Calculated properties

crystal, symmetry, method, remark, result, lab value
Pd₅Cu, C2/m, r²SCAN, -, elastic stiffness constant C11 271 GPa; elastic stiffness constant C12 144 GPa; elastic stiffness constant C13 126 GPa; elastic stiffness constant C22 271 GPa; elastic stiffness constant C23 125 GPa; elastic stiffness constant C33 290 GPa, -
La₃CoRu, P2₁/m, r²SCAN, -, elastic stiffness constant C46 0.3 GPa, -
CaCo₅Zn₇, Imm2, r²SCAN, -, elastic stiffness constant C44 18.3 GPa; elastic stiffness constant C55 31.5 GPa; elastic stiffness constant C66 37.9 GPa, -
CuScS₂, P2/m, r²SCAN, -, elastic stiffness constant C46 8.2 GPa, -
Pd₃AuGa₄, R3, r²SCAN, -, elastic stiffness constant C15 3.6 GPa, -
rocksalt lead selenide, Fm3̄m, r2SCAN+rVV10, -, elastic stiffness constant C11 138 GPa; elastic stiffness constant C12 12.4 GPa; elastic stiffness constant C44 17.9 GPa, "C11 = 123.7 GPa (300 K), C12 = 19.7 GPa (rock salt, 77.4 K), C44 = 16.42 GPa (rock salt, 195.8 K)"
Ba₃TiS₅, I4/mcm, r2SCAN+rVV10, -, elastic stiffness constant C11 67.6 GPa; elastic stiffness constant C12 24.6 GPa; elastic stiffness constant C13 35.3 GPa; elastic stiffness constant C33 79.3 GPa; elastic stiffness constant C44 34.7 GPa; elastic stiffness constant C66 27.5 GPa, -
BaZnInBi₂, C2/m, r2SCAN+rVV10, elastically unstable, elastic stiffness constant C44 -1.1 GPa; elastic stiffness constant C55 9.4 GPa; elastic stiffness constant C66 13.5 GPa; elastic stiffness constant C15 -0.4 GPa; elastic stiffness constant C25 0.6 GPa; elastic stiffness constant C35 -8.0 GPa, -